DFT results

Pd-Tl-Pb compound PdTlPb<sub>6</sub> (I4/m) / DFT-r2SCAN / computed band gap: 0.0 eV
Rb2FeI4 (P-1) / r2SCAN+U / volume: 46 Å³ per atom
CaO<sub>6</sub> (calcium oxide) (I-42d) / DFT-r2SCAN / largest atomic moment: 0.31 μB / magnetisation: 0.00 T / lead of parallel spins over the best other order: -6 meV per magnetic atom
monoclinic Hg6PtCl4 (C2/m, monoclinic) / r2SCAN+rVV10 / formation energy: -0.5 eV per atom
CsAlO2 (Fd-3m) / DFT-PBE / volume: 17 Å³ per atom; vs lab value: volume 16.60 Å³/atom (diffraction)
Sr3Fe2O5 (Immm) / r2SCAN+U / density: 5.18 g/cm³ / energy above competing phases: 15 meV/atom
Ni-Be compound NiBe<sub>2</sub> (I4/mmm) / DFT-PBE / formation energy: -0.3 eV per atom
Ni<sub>20</sub>B<sub>6</sub>As<sub>3</sub> (Fm-3m) / DFT-r2SCAN / density: 8.53 g/cm³ / energy above competing phases: 58 meV/atom / cohesive energy: 5.00 eV/atom / states at Fermi level: 0.64 per eV per atom